DFT results

r²SCAN gives Na3Mn2US6 in C2/m a computed minimum vertical gap between the valence and conduction bands of 1.29 eV and a computed band gap including spin-orbit coupling of 1.11 eV.
HSE06 gives NaCa2LaSe4 in P2/m a computed minimum vertical gap between the valence and conduction bands of 2.13 eV, a computed band gap including spin-orbit coupling of 2.02 eV and a computed E_g^dir (with SOC) of 2.02 eV.
HSE06 predicts that TlSr2ScO5 in Ima2 has a computed minimum vertical gap between the valence and conduction bands of 2.38 eV, a computed band gap including spin-orbit coupling of 2.41 eV and a computed E_g^dir (with SOC) of 2.41 eV.
GW (G₀W₀@r2SCAN) gives SrSi6N8 in Imm2 a computed minimum vertical gap between the valence and conduction bands of 5.65 eV, a Z_VBM of 0.80, a QP weight at the CBM of 0.83, a computed band gap including spin-orbit coupling of 5.24 eV and a computed E_g^dir (with SOC) of 5.65 eV. As measured, it has a band gap of 3.6 eV (powder, diffuse reflectance edge).
HSE06 gives KMnCrSe3 in P2_1/m a computed minimum vertical gap between the valence and conduction bands of 1.89 eV.
HSE06 gives KBaSbS4 in P21/m a computed minimum vertical gap between the valence and conduction bands of 2.94 eV, a computed band gap including spin-orbit coupling of 2.94 eV and a computed E_g^dir (with SOC) of 2.94 eV.
r²SCAN predicts that BiGa2OF7 in Imm2 has a computed minimum vertical gap between the valence and conduction bands of 5.10 eV and a computed band gap including spin-orbit coupling of 4.38 eV.
HSE06 predicts that RbKHF in R3m has a computed minimum vertical gap between the valence and conduction bands of 5.29 eV and a computed band gap including spin-orbit coupling of 4.51 eV.
HSE06 predicts that Bi2AuF12 in P-1 has a computed minimum vertical gap between the valence and conduction bands of 2.08 eV and a computed band gap including spin-orbit coupling of 1.91 eV.
HSE06 gives K2Ti2Sn2O7 in P-3m1 a computed minimum vertical gap between the valence and conduction bands of 3.43 eV, a computed band gap including spin-orbit coupling of 3.21 eV and a computed E_g^dir (with SOC) of 3.36 eV.
HSE06 gives MgCN2 in Pnma a computed minimum vertical gap between the valence and conduction bands of 5.72 eV and a computed band gap including spin-orbit coupling of 5.72 eV.
HSE06 gives AlCl3 in R-3 a computed minimum vertical gap between the valence and conduction bands of 6.94 eV and a computed band gap including spin-orbit coupling of 6.82 eV.